First-principles data

formula, space group, system, experiment, method, remark, result
Ca2Sb (001) surface, I4/mmm, "outermost layer Ca, subsurface Sb", -, r2SCAN+rVV10, -, surface energy σ 0.62 J m-2
CaCuAuSi2, I-4m2, "(001) surface, ending in half a plane of Ca over Si", -, r2SCAN, -, direction-averaged surface stress (tensile positive) 0.3 N/m
MgSiO3, Pbca, interstitial H, -, r2SCAN with HSE06 band edges, -, transition level (−/+) above Ev 4.54 eV; transition level (−/+) below Ec 2.22 eV
Y2TeSe2, Immm, "Dy_Y defect, Δμ at the growth limit of lowest defect ΔHf", -, r2SCAN+rVV10 with HSE06 band edges, -, formation energy with the Fermi level at midgap 0.07 eV
NdAg2Ge2 (101) surface, I4/mmm, "outermost layer a half-occupied layer of Nd, subsurface Ag", -, r2SCAN, -, work function φ 2.80 eV
MoSeS, P6_3/mmc, randomly substituted solid solution, "MoSeS (P3m1): band gap 1.96 eV (film, 1 layer, 13 K, scanning tunnelling spectroscopy)", HSE06, -, calculated band gap 1.45 eV
LuMnRh2, Fm-3m, -, -, r2SCAN, -, formation enthalpy -0.72 eV atom⁻¹
Ga2O3, C2/m, "Ti migration by the interstitial mechanism, β-phase, charge +2", -, HSE06, "In r2SCAN a form with the displaced host atom further from the guest, or the host further rearranged, lies up to 0.2 eV below the lowest compact form; In r2SCAN, at the highest saddle, a mostly filled level lies 0.21 eV above the host's conduction edge, so with that method's gap the defect may not hold this charge there; The program warned of excitonic_instability at the lowest form or on the highest hop, so an electronic state may not be the lowest; At the highest saddle the closed shell isn't the lowest electronic state", E_mig along [0 0 1] 1.60 eV
Zr2Ti, P-62m, -, -, r2SCAN, -, first-neighbor distance r(Zr–Ti) 3.07 Å; Zr–Zr nearest-neighbor distance 3.10 Å
Mg2ZnTe3 (101) surface, Cc, "outermost layer Mg2ZnTe3, subsurface Mg2ZnTe3, from the bulk band edges", -, HSE06, -, ionisation energy 6.11 eV
ErPtBi (100) surface, F-43m, "outermost layer Pt, subsurface ErBi and, on the other side, outermost layer ErBi, subsurface Pt", -, r2SCAN, -, mean surface energy γ 1.25 J m-2; half the trace of the mean surface stress tensor (tensile positive) 0.2 N/m
monoclinic ZrO2, P21/c, Si on Zr's site next to Ta on Zr's site, -, r2SCAN, some electrons of Si_Zr–Ta_Zr(-2) may be the host's own, double acceptor level (2−/−) above Ev 4.25 eV
MgZnSe2 (01-18) surface, R3m, "outermost layer MgZnSe2, subsurface MgZnSe2, from the bulk band edges", -, r2SCAN+rVV10, -, ionisation energy 6.24 eV
Ca2MnAlO5, Ima2, -, -, r2SCAN+U, -, calculated full band gap of the gapped spin channel 3.65 eV
W3B, Cmcm, "(010) surface, ending in B over 2 W", -, r2SCAN, -, direction-averaged surface stress (tensile positive) 3.7 N/m
double perovskite lanthanum nickel manganite (111) surface, P2_1/c, "outermost layer 2 O, subsurface 2 O and O", -, r2SCAN+U, -, "O surface-atom displacement along the outward normal, referenced to the slab center -0.25 Å"
NiFe(PO4)2, R3, -, -, r2SCAN+U, -, total magnetic moment per atom 0.00 μ_B/atom
CrFe2Rh, I4/mmm, -, -, r2SCAN, -, first-neighbor distance r(Cr–Rh) 2.63 Å; Fe–Fe nearest-neighbor distance 2.63 Å
SrVF6, P-1, "(1-10) surface, ending in F over F and F, from the bulk band edges", -, HSE06, -, electron affinity (EA) 5.62 eV
YRh4ZnIn2 (001) surface, P4/mmm, "outermost layer a half-occupied layer of Rh, subsurface ZnIn", -, r2SCAN, -, work function φ 4.01 eV
chalcopyrite ZnGeAs2, I-42d, "(001) surface, ending in half a plane of As over ZnGe", -, r2SCAN, -, direction-averaged surface stress (tensile positive) 0.9 N/m
sodium selenite, P2_1/c, "Na vacancy diffusion, ion charge: 1, path: the easiest that leads in all three directions", -, r2SCAN on a learned potential's paths, -, activation energy for migration in all three dimensions 0.57 eV
Cu2B2SeS3, C2, V_Se defect, -, r2SCAN with HSE06 band edges, -, N_unpaired (q = +2) 0.00; N_unpaired (q = 0) 0.00; N_unpaired (q = -1) 1; N_unpaired (q = -2) 0.00
Cu2ZnGeTe4, I-42m, dilute Si solute, -, r2SCAN+rVV10, it replaces Ge, E_sol at the solubility limit 0.03 eV; volume change -4.9 Å³ per solute atom